Simulation summary

According to LDA, Na₂YAgI₆ (R3) has a hole mass (harmonic mean over directions) of 0.837 m_e.

According to PBEsol, Na2GeBr2Cl2 (Cmmm) (+3% uniaxial strain along [010]) has a volume of 27.0 Å³ per atom.

According to LDA, TaNbSi₂C₄ (P3m1) has a density of states within about 0.2 eV of the Fermi level of 0.371 states/eV per atom.

According to PBEsol, La₃LuN₂Se₂F₂ (Cm) has a longitudinal speed of sound in a polycrystal of 3.974 km/s, a transverse speed of sound in a polycrystal of 2.146 km/s and an elastic Debye temperature of 259.5 K.

At the MS-PBEl level, half-Heusler LiZnAs (F4̄3m) shows a volume of 17.4 Å³ per atom.

At the r2SCAN level, B19 TiPd (Pmma) (+2.4% (100) biaxial strain) shows a density of states within about 0.2 eV of the Fermi level of 1.059 states/eV per atom, a mean Fermi velocity of 3.041 10⁵ m/s, an energy relative to the unstrained cell of 11.46 meV/atom and a mean in-plane stress, positive in tension of 5.000 GPa.

At the LDA level, L12 AuNi₃ shows an energy of formation of 0.09 eV per atom.

At the LDA level, Zr₃NbV₄Ge₄ (I4mm) shows a calculated band gap of 0.00 eV.

At the SOGGA11 level, NiPd₅GeSi₂ (Amm2) shows an energy of formation of -0.59 eV per atom.

At the r2SCAN+D3(BJ) level, Ba₂Ag₂S₂Se (C2/m) (remark: doubtful: it includes the strain energy of another functional's geometry) shows an energy of formation of -1.42 eV per atom.

At the vdW-DF3-opt1 level, Hf5BN4 (I4/m) (at 6 GPa) shows a density of states within about 0.2 eV of the Fermi level of 0.250 states/eV per atom.

According to TASK, B₂NP (Pmn2₁) (applied [100]–[010] shear of +3.6%) has a calculated band gap of 0.22 eV.

According to LDA, phenacite-type Ge₃N₄ has a mean electronic relative permittivity of 4.986, a long-wavelength refractive index (mean over directions) of 2.233 and a birefringence (extraordinary less ordinary index) of 0.028. In experiments on Ge3N4 (Fd-3m), the refractive index is 2.4 (Brillouin scattering combined with laser ultrasonics).

According to PBEsol, LaScSb (I4/mmm) (remark: without LO-TO splitting) has a top optical phonon of 226 cm⁻¹.

According to HSEsol, LiAgS (F4̄3m) (remark: without LO-TO splitting) has a top optical phonon of 274 cm⁻¹.

At the PBEsol level, MgNi₃S₄ (P4̄3m) (applied [001]–[110] shear of +3%) shows a density of states within about 0.2 eV of the Fermi level of 0.817 states/eV per atom, an energy relative to the unstrained cell of 1.007 meV/atom and a shear stress of 0.646 GPa.

At the SevenNet-l3i5 (machine-learned potential) level, Er₂Ni₂Al (Immm) shows a lowest optical phonon at the zone centre (negative if imaginary) of 89.27 cm⁻¹.

According to PBEsol, Hf₂MoPt (Fm3̄m) has an energy of formation of -0.65 eV per atom.

According to revPBE0, Mo₂SSeTe₂ (R3m) (-2.4% (0001) biaxial strain) has a calculated band gap of 1.80 eV.

According to SCAN+rVV10, Cu4SSeTe2 (P3m1) (+1% biaxial strain in the (10-10) plane) has a calculated band gap of 0.00 eV.

At the HSE06 level, PtIr₃ (Cmmm) shows a calculated band gap of 0.00 eV.

According to LAK, Os₂B₃ (P6₃/mmc) has an energy of formation of -0.25 eV per atom.

According to r2SCAN+D3(BJ)-ATM, LiAgO (Cmmm) has a calculated band gap of 0.00 eV.

According to AM05, SrPtAs (P6̄m2) has a density of states within about 0.2 eV of the Fermi level of 0.489 states/eV per atom, a mean Fermi velocity of 5.917 10⁵ m/s and an energy relative to the P63/mmc structure of -4.15 meV/atom.